Calculated properties

Calculations on AlK3O3 (space group C2/m, monoclinic) with r2SCAN yield a bulk modulus of 46 GPa. With r2SCAN, we obtain for Sr3SbI3 (space group I4132) a bulk modulus of 16 GPa. With r2SCAN, we obtain for CsPd9Sb4 (space group I4/mcm) (no spin) a bulk modulus of 114 GPa. Calculations on BiAs3O6 (space group P212121, orthorhombic) with r2SCAN+rVV10 yield a bulk modulus of 30 GPa. Calculations on MgAgKTe2 (space group I-4m2, tetragonal) with r2SCAN+rVV10 yield a bulk modulus of 25 GPa. Calculations on Y3CuSiS7 (space group P63) with r2SCAN yield a bulk modulus of 73 GPa. With r2SCAN, we obtain for ZrNiTe2 (space group Pmna, orthorhombic) a bulk modulus of 26 GPa. Calculations on TiAs (space group P63/mmc, hexagonal) with r2SCAN yield a bulk modulus of 127 GPa. With r2SCAN, we obtain for Cs20Li2Cu8TiNb8MoTe40 (space group C2) a bulk modulus of 13 GPa. Calculations on WBO4 (space group I41/amd, tetragonal) with r2SCAN+U yield a bulk modulus of 277 GPa. Calculations on AlCdLiF6 (space group P6322, hexagonal) with r2SCAN+rVV10 yield a bulk modulus of 89 GPa. Calculations on beta′-Mo3Gd2O12 with r2SCAN yield a bulk modulus of 43 GPa. In experiments on TiFe2 (P63/mmc), the bulk modulus is 193 GPa (powder, energy-dispersive XRD in diamond anvil cell). Calculations on C15 TiFe2 (space group Fd-3m) with r2SCAN yield a bulk modulus of 145 GPa. Calculations on MnMgO2 (space group R-3m, rhombohedral) with r2SCAN+U yield a bulk modulus of 163 GPa. Experimentally, BP (F-43m) has a bulk modulus of 175 GPa (polycrystal, 298 K). With r2SCAN, we obtain for BP (space group P63mc, hexagonal) a bulk modulus of 170 GPa. Calculations on Sc3CsO5 (space group R32, rhombohedral) with r2SCAN yield a bulk modulus of 119 GPa. Calculations on Zr4NaN6 (space group Cmcm, orthorhombic) with r2SCAN yield a bulk modulus of 146 GPa. With r2SCAN+rVV10, we obtain for TaSc3C3 (space group P21/m, monoclinic) a bulk modulus of 153 GPa. Calculations on Ta7Ru3O20 (space group Cmmm, orthorhombic) with r2SCAN yield a bulk modulus of 239 GPa. Calculations on VFeSi2O6 (space group Pbca, orthorhombic) with r2SCAN+U yield a bulk modulus of 101 GPa. With r2SCAN+rVV10, we obtain for Hf2GaKO6 (space group Cmcm, orthorhombic) a bulk modulus of 71 GPa. With r2SCAN, we obtain for Mg8EuSr7O16 (space group Pm, monoclinic) a bulk modulus of 112 GPa. Calculations on Co2NiSn6 (space group Immm) with r2SCAN yield a bulk modulus of 104 GPa. With r2SCAN+rVV10, we obtain for Rb6AlSb3 (space group P21/m) a bulk modulus of 16 GPa.